DFT results

r2SCAN predicts that AlNb(PO₄)₂(SO₄) (space group Cc, monoclinic) has a volume of 13 Å³/atom. r2SCAN predicts that MnFeCuGe2 (space group Pmma) has a volume of 14 Å³/atom. r2SCAN gives Zr₃VSe₆ (space group R3̄, rhombohedral) a volume of 23 Å³/atom. r²SCAN+rVV10 predicts that KFeUSe3 (space group Cmcm) has a volume of 26 Å³/atom. r2SCAN gives Sc2ZrIn3 (space group P4/mmm) a volume of 22 Å³/atom. r²SCAN+rVV10 predicts that BiTeSe₄ (space group P2/m, monoclinic) has a volume of 28 Å³/atom. r2SCAN gives ZrFeZn (space group Imma) a volume of 16 Å³/atom. r2SCAN gives Eu₆SeO₁₂ (space group R3̄, rhombohedral) a volume of 14 Å³/atom. r2SCAN gives Sc₈Ga₂Bi (space group C2/m, monoclinic) a volume of 22 Å³/atom. r2SCAN predicts that Pr(OH)2Cl (space group P21/m) has a volume of 13 Å³/atom. r2SCAN predicts that Ta₄MoFe (space group P4/mmm, tetragonal) has a volume of 16 Å³/atom. r2SCAN predicts that Sc₆Hf₂Zr (space group P6̄m2, hexagonal) has a volume of 24 Å³/atom. r²SCAN+rVV10 gives La4SeBr5 (space group C2/m) a volume of 32 Å³/atom. r2SCAN predicts that Ba₈Ag₂P (space group C2/m, monoclinic) has a volume of 52 Å³/atom. r2SCAN predicts that Ag2SnSe2 (space group R-3m) has a volume of 23 Å³/atom. r2SCAN gives Sr₂Cu₂TeO₆Br₂ (space group P2₁/c, monoclinic) a volume of 18 Å³/atom. In the lab, it shows a volume of 17.55 Å³/atom (291 K, diffraction).